First-principles data

trigonal Ti2Ge3C5 [P3m1] by PBEsol → atomic volume 12 Å^3/atom
TaRuBi [F-43m] by r2SCAN → density 13.22 g cm⁻³, average distance from each atom to its closest neighbor 2.716 Å, unit cell dimension a 6.272 Å, average distance from the Bi site to its 4 nearest neighbors 2.716 Å
Ti2PtPdGa2 [P-6m2] by SCAN → atomic volume 15 Å^3/atom
cubic ScLuLa6O2 [Fm-3m], +1% biaxial strain parallel to (001) by HISS+SOC → density of states within about 0.2 eV of the Fermi energy 0.663 states/eV per atom, elastic strain energy 1.561 meV atom⁻¹, average in-plane stress (σxx + σyy)/2 (tensile > 0) 0.890 GPa
tetragonal Al5Co4Ta [P4/mmm] by r2SCAN → formation enthalpy -0.5 eV per atom
antiperovskite Ca3NSb, under 4.5 GPa pressure by PET-OMAD-S+D3(BJ) (machine-learned potential) → atomic volume 20 Å^3/atom; vs expt.: Ca3NSb (Pm-3m) at ambient pressure: volume = 22.87 Å³/atom (diffraction)
monoclinic Cu3AgIr [Cm], (001) biaxial strain, ε∥ = +3.6%, ε⊥ = 0 by HSE12s → density of states within about 0.2 eV of the Fermi energy 0.460 states/eV per atom, elastic strain energy 37.88 meV atom⁻¹, average in-plane stress (σxx + σyy)/2 (tensile > 0) 10.84 GPa
rhombohedral KGeBi [R3m] by PBEsol (remark: without LO-TO splitting) → highest-frequency Γ mode without LO–TO splitting 191 cm^-1
orthorhombic NiMgO2 [Pmmm], -3% strain applied along the [001] axis by PBEsol+U → net magnetic moment μ 0.0 μ_B/atom
KNaLiVS4 [I-4] by HSEsol → calculated Eg^dir 2.366 eV
rhombohedral BiLiS2 [R-3m], (0001) biaxial strain, ε∥ = +1.5%, ε⊥ = 0 by GW (G0W0@PBE) → calculated E_gap 1.9 eV
MgBe2As2 [P-3m1] by r2SCAN (remark: without LO-TO splitting) → highest-frequency Γ mode without LO–TO splitting 488 cm^-1
tetragonal Au2AgY [P4/mmm] by PBEsol → second-order elastic constant C13 96.52 GPa, second-order elastic constant C33 133.0 GPa, second-order elastic constant C44 26.08 GPa, polycrystalline Poisson's ratio ν (Hill average) 0.402, longitudinal wave velocity of the polycrystalline aggregate 3.308 km/s, vt (polycrystal) 1.341 km/s
BaMg2O3 [Immm] by HSE06 → calculated E_gap 4.7 eV
orthorhombic AlGaAu2O4 [Pmma] by SG4 → atomic volume 11 Å^3/atom
tetragonal Al2NaLiS4 [I-4] by PET-OMat-S (machine-learned potential) → atomic volume 22 Å^3/atom